Computed values

According to rSCAN, NaCl-type potassium bromide has a volume of 36 Å³/atom. When it is measured, the volume is 35.69 Å³/atom (diffraction).

At the r²SCAN level, hexagonal Sc$_{2}$Al [P6$_{3}$/mmc, No. 194] shows a volume of 21 Å³/atom.

According to EAM (force field), tetragonal W$_{7}$Ta [P$\bar{4}$m2, No. 115] has a volume of 17 Å³/atom.

At the PBE level, fluorite-type strontium chloride [Fm$\bar{3}$m, No. 225] shows a volume of 29 Å³/atom. Measurements on SrCl2 (Fm-3m) find a volume of 28.23 Å³/atom (diffraction).

According to LAK, zinc-blende indium(III) phosphide (+2% uniaxial strain along [111]) has a volume of 27 Å³/atom. Experiment gives unstrained InP (F-43m) a volume of 25.41 Å³/atom (diffraction).

According to optB88-vdW, rock-salt tin(II) telluride has a volume of 34 Å³/atom. In experiments on it, the volume is 31.55 Å³/atom (diffraction).

At the r²SCAN level, hexagonal lithium iodate [P6$_{3}$, No. 173] (remark: doubtful: the cell isn't fully relaxed) shows a volume of 13 Å³/atom. In the lab, it shows a volume of 13.44 Å³/atom (diffraction).

At the PET-OMat-S+D3(BJ) (machine-learned potential) level, wurtzite zinc(II) oxide [P6$_{3}$mc, No. 186] (+1.5% biaxial strain in the (0001) plane) shows a volume of 12 Å³/atom. In the lab, unstrained ZnO (P63mc) shows a volume of 11.90 Å³/atom (293 K, diffraction).

According to LDA, tetragonal InAl$_{2}$P$_{3}$ [I$\bar{4}$m2, No. 119] has a volume of 21 Å³/atom.

At the PET-OMAD-S (machine-learned potential) level, orthorhombic YScB$_{4}$ [Pmmm, No. 47] shows a volume of 11 Å³/atom.

At the SevenNet-0 (machine-learned potential) level, tetragonal NaAlSi [P4/nmm, No. 129] (-2% biaxial strain in the (001) plane) shows a volume of 21 Å³/atom. As measured, unstrained NaAlSi (P4/nmm) has a volume of 21.03 Å³/atom (diffraction).

At the PET-OMat-S (machine-learned potential) level, antifluorite sodium selenide (at 2 GPa) shows a volume of 25 Å³/atom. Experiment gives Na2Se (Fm-3m) at ambient pressure a volume of 26.31 Å³/atom (diffraction).

At the AM05 level, niobium tin carbide MAX phase shows a volume of 16 Å³/atom.

According to RPBE, beta-nickel monoaluminide has a volume of 12 Å³/atom. Measurements on it find a volume of 11.96 Å³/atom (diffraction).

At the PBE+D3(BJ) level, calcite-type cadmium carbonate shows a volume of 12 Å³/atom. Measurements on it find a volume of 11.39 Å³/atom (diffraction).

According to PBEsol, rhombohedral ZrSiC$_{2}$ [R3m, No. 160] has a volume of 13 Å³/atom.

At the PET-MAD-S 1.6+D3(BJ) (machine-learned potential) level, half-Heusler HfPtGe [F-43m] shows a volume of 19 Å³/atom.

According to PET-OMat-S+D3(BJ) (machine-learned potential), trigonal ordered ZnS$_{0.5}$Te$_{0.5}$ [P3m1, No. 156] has a volume of 24 Å³/atom.

At the PET-OMAD-S (machine-learned potential) level, tetragonal ordered InP$_{0.75}$As$_{0.25}$ [I$\bar{4}$2m, No. 121] shows a volume of 26 Å³/atom.

According to PET-OMAD-S (machine-learned potential), HfTaNbC3 [I4mm] has a volume of 11 Å³/atom.

According to revPBE, α-diplatinum silicide (-3% biaxial strain in the (001) plane) has a volume of 16 Å³/atom. Experiment gives unstrained Pt2Si (I4/mmm) a volume of 15.49 Å³/atom (diffraction).

At the PET-OMat-S (machine-learned potential) level, TiRuPtSi2 [I-4m2] shows a volume of 15 Å³/atom.

At the PBEsol level, trigonal In$_{2}$GaN$_{3}$ [P$\bar{3}$m1, No. 164] shows a volume of 12 Å³/atom.

According to MACE-MPA-0 (machine-learned potential), gamma-TiCu (at 6 GPa) has a volume of 14 Å³/atom. Experimentally, TiCu (P4/nmm) at ambient pressure has a volume of 14.22 Å³/atom (diffraction).

According to AM05, cubic rhodium metal [Fm$\bar{3}$m, No. 225] has a volume of 13 Å³/atom. In the lab, it shows a volume of 13.75 Å³/atom (diffraction).

At the PBEsol level, cubic ZrPtGe [F$\bar{4}$3m, No. 216] (-2% uniaxial strain along [110]) shows a volume of 19 Å³/atom. In experiments on unstrained ZrPtGe (Pnma), the volume is 16.91 Å³/atom (295 K, diffraction).

At the SevenNet-0 (machine-learned potential) level, beta-mercuric sulfide [F$\bar{4}$3m, No. 216] (at 2 GPa) shows a volume of 26 Å³/atom. When HgS (F-43m) at ambient pressure is measured, the volume is 25.05 Å³/atom (diffraction).

At the PBEsol level, tetragonal Li$_{2}$HCl [P4/mmm, No. 123] shows a volume of 13 Å³/atom.

According to PBE, AlB2N2P [I-4m2] (+2.4% biaxial strain in the (001) plane) has a volume of 10 Å³/atom.

According to LDA, antifluorite lithia (-2% biaxial strain in the (001) plane) has a volume of 7 Å³/atom. Measurements on unstrained Li2O (Fm-3m) find a volume of 8.26 Å³/atom (diffraction).

At the WC level, antiperovskite Sr$_{3}$NBi shows a volume of 28 Å³/atom.

According to PET-OMat-S (machine-learned potential), L12 scandium trialuminide [Pm$\bar{3}$m, No. 221] has a volume of 17 Å³/atom.